Simulation summary

formula & space group & case & experiment & theory & remark & result \\
\hline
W3TaS8 & P-6m2 & - & - & HSE06+D3(BJ) & doubtful: it includes the strain energy of another functional's geometry & ΔHf -1.0 eV atom⁻¹ \\
CaPt2GeSi & P4/nmm & - & - & HISS & - & D(E) averaged from about 0.2 eV below to about 0.2 eV above EF 0.319 states/eV per atom \\
Li3Hg2In3Se8 & P-4 & - & - & HSE & - & calculated Eg 1.8 eV \\
Hg3BeS2Se2 & Cmm2 & - & - & r²SCAN & - & strong-absorption edge at α = 10 × 10⁴ cm⁻¹ 2.068 eV; optical reflectance for 589 nm light 30.79 %; 589 nm refractive index 3.410; 193 nm refractive index 1.972; k (193 nm) 1.441 \\
LaYFe2CSi2 & Cm & ε_[010] = -2.4%, uniaxial & - & r²SCAN & - & length of lattice vector a 10.80 Å; lattice constant b 3.877 Å; lattice constant c 6.965 Å; density 5.876 g/cm³; average nearest-neighbor distance 2.157 Å; distance from carbon to the closest atom in its first coordination shell 1.781 Å \\
C10H4Br2N4S4 & P21/c & 2 GPa & C10H4Br2N4S4 (P21/c) at ambient pressure: volume 15.41 Å³/atom (296 K, diffraction) & HSE06+D3(BJ) & - & average volume per atom 13 A^3/atom \\
VO2 & Cmcm & (001) biaxial strain, ε = +1.5% & - & HSE & - & maximum site-projected spin moment 1.819 Bohr magnetons \\
Ti2AlO & P63/mmc & - & - & r²SCAN & - & incompressibility 167 GPa \\
ordered NiBr0.5Cl1.5 & P-1 & ordered, space group P-1, 43% unlike pairs & - & B3LYP & doubtful: it includes the strain energy of another functional's geometry & ΔE relative to the P1 ordered structure (50% unlike pairs) -1.305 meV per atom \\
CoNi5 & P4/mmm & - & - & HSE03 & - & D(E) averaged from about 0.2 eV below to about 0.2 eV above EF 0.513 states/eV per atom; electron spin polarization in an energy window around EF -59.41 %; maximum site-projected spin moment 2.138 Bohr magnetons \\
ZrSn2S4Se2 & C2/m & (001) biaxial strain, ε = +3% & - & TASK & - & calculated Eg 0.9 eV \\
ordered Sc3Sn0.5Ge0.5S2 & C2/m & ε_[010] = +1%, uniaxial & - & SevenNet-0 (machine-learned potential) & - & strain energy Es 0.346 meV per atom; tension-positive uniaxial stress 0.528 GPa \\
Ta2Mo5 & R-3m & - & - & r²SCAN & - & optical reflectance for 589 nm light 59.74 %; 589 nm refractive index 3.667; k (589 nm) 3.828; 193 nm refractive index 1.094; k (193 nm) 3.187 \\
ordered GaAs0.8Sb0.2 & R-3m & keeping the In5As4Sb lattice & - & r²SCAN & doubtful & D(E) averaged from about 0.2 eV below to about 0.2 eV above EF 0.419 states/eV per atom \\
Au2SnSb & P4/mmm & ε_[110] = +1.6%, uniaxial & - & revTPSS & - & D(E) averaged from about 0.2 eV below to about 0.2 eV above EF 0.449 states/eV per atom; Fermi-surface average of vF 11.25 10⁵ m/s; strain energy Es 2.943 meV per atom; tension-positive uniaxial stress 2.765 GPa \\
InFeIr2 & Pm-3m & - & - & r²SCAN & - & net spin moment 1.1 μB/atom \\
C15 ZrCo2 & Fd-3m & - & - & HSE & - & D(E) averaged from about 0.2 eV below to about 0.2 eV above EF 0.834 states/eV per atom \\
Zn2GeVP4 & I-4 & keeping the Zn2GeSiP4 lattice & - & r²SCAN & - & calculated Eg 0.0 eV \\
PtCu5Co4 & P3m1 & - & - & GGA-PBEsol & - & D(E) averaged from about 0.2 eV below to about 0.2 eV above EF 0.797 states/eV per atom; electron spin polarization in an energy window around EF -54.29 %; maximum site-projected spin moment 1.654 Bohr magnetons \\
CsMgAlP2 & C2/m & - & - & PET-MAD-S 1.6 (machine-learned potential) & - & average volume per atom 28 A^3/atom \\
BiSbO4 & Cmmm & - & - & r²SCAN & - & ΔHf -1.4 eV atom⁻¹ \\
Ca2Cu2ZnO2S2 & I4/mmm & - & - & mBJ & - & harmonic average of the effective mass of holes over crystal directions 0.780 m0 \\
Cd7BeSeTe7 & R3m & - & - & r²SCAN & - & electron effective mass m* 0.13 m0 \\
Au3Al & I4/mmm & - & - & GGA-PBEsol & - & ΔHf -0.3 eV atom⁻¹ \\